At the the RPA on formation and cohesion (on r2SCAN's orbitals) level, CaTi₂N₃ (P3̄m1, #164) (remark: from hcp Ti) shows a formation energy in the random phase approximation of -1.54 eV per atom.
According to HSE06, Na4Mo3Te5 (P21/c) has a calculated bandgap of 0.45 eV.
When Ta2O5 (Pmmm) is measured, the volume is 12.73 Å³/atom (diffraction). According to r2SCAN, B-Ta2O5 (C2/c) has a cell volume per atom of 12.0 Å^3/atom.
According to r2SCAN, LiYMgB₂N₄ (P2/m, #10) has a shear modulus μ of 37 GPa and a Young's modulus of 100 GPa.
According to r2SCAN+rVV10, TlSiTe2 (I-42m) has a crystal density of 5.73 g/cm^3, a decomposition energy ΔEd (compound minus competing phases) of 63 meV atom⁻¹ and an E_coh of 3.20 eV per atom.
When CdSnAs2 (I-42d) is measured, the formation enthalpy is -60.7 kJ/mol. According to r2SCAN+rVV10, chalcopyrite CdSnAs2 (I-42d) has a formation energy per atom of -0.18 eV per atom.
According to G0W0 with spin-orbit coupling, Ba3BiO5 (Cm) has a calculated bandgap of 3.31 eV.
At the r2SCAN level, RaTcO₃ (P6₃/mmc, #194) shows a cell volume per atom of 14.5 Å^3/atom.
At the r2SCAN level, CsKPd (Pnma, #62) shows a cell volume per atom of 39.2 Å^3/atom.
At the HSE06 level, BaPb₂Ti₂O₇ (Imm2, #44) shows a calculated bandgap of 3.61 eV.
According to r2SCAN, W₃Mo₃C₄ (P6₃cm, #185) (spin polarisation off) has a cell volume per atom of 11.7 Å^3/atom.
At the r2SCAN+rVV10 level, Cs₂K₂Ba₅O₇ (P3̄m1, #164) shows a net magnetic moment μ of 0.00 μB/atom.